formula  symmetry  method  remark  formation energy from the elements [eV/atom]  observed
Zr3Ag  No. 223  LDA  doubtful: it includes the strain energy of another functional's geometry  -0.07  -
Sr2CaPd3Si6  C2/m  SevenNet-0 (machine-learned potential)  -  -0.61  -
TiAlO3  No. 148  r2SCAN  -  -3.18  -
Ba3AlO5  No. 140  HSE06  -  -2.56  -
Sr2RuZnO6  No. 87  PBEsol  -  -1.93  -
In3PBi2  No. 156  r2SCAN  -  -0.10  -
Ta2MoCo  No. 123  r2SCAN  -  -0.09  -
YTl2InCl6  R3  HSE06  -  -1.64  -
MgPb3SeTe3  R3m  vdW-DF-C09  -  -0.37  -
Pt2CuAu  No. 139  r2SCAN  -  -0.02  -
Zr5MoN6  P-6m2  MS-PBEl  -  -1.33  -
Ga3SeS  No. 10  r2SCAN+SOC  -  -0.34  -
LaHf3  No. 65  LDA  doubtful: it includes the strain energy of another functional's geometry  0.25  -
MoRhCu2  No. 123  SCAN  -  0.26  -
Sn4SiGe3  No. 160  PBEsol  -  0.10  -
AgSrCO3F  No. 187  PBEsol  -  -1.86  -
Nb6SnBi  Pm-3  MACE-MPA-0 (machine-learned potential)  -  -0.11  -
B20 RhGe  No. 198  HSE06  -  -0.71  RhGe (Pnma): formation enthalpy -110 kJ/mol (by direct synthesis calorimetry)
HgZn5S3Se3  No. 156  r2SCAN  -  -0.78  -
Pb3CdSTe3  No. 160  TPSS  doubtful: it includes the strain energy of another functional's geometry  -0.41  -
TaWMo2C4  No. 156  SOGGA  -  -0.24  -
ZrCuAg  No. 129  vdW-DF  doubtful: it includes the strain energy of another functional's geometry  -0.03  -
Y2ZrO3  No. 139  BEEF-vdW  -  -2.66  -
SrMgAu2Zn2  P-3m1  PBEsol  -  -0.52  -
Ti2Ni2Ga  No. 65  r2SCAN  -  -0.45  -
TiV2CN2  No. 107  LDA  -  -1.35  -
Mg6Ga2N  No. 225  PET-OMat-S (machine-learned potential)  -  -0.28  -
Ta3C2  R-3c  PET-OMAD-S (machine-learned potential)  -  -0.66  -
Na2Mg2SbBi  No. 99  r2SCAN  -  -0.59  -
TlPF4  No. 5  r2SCAN  -  -2.26  -
Mg3ZnS4  Cmmm  r2SCAN-L  -  -1.37  -
Zr2IrPtCu2Al2  No. 115  HSE06  doubtful: it includes the strain energy of another functional's geometry  -0.82  -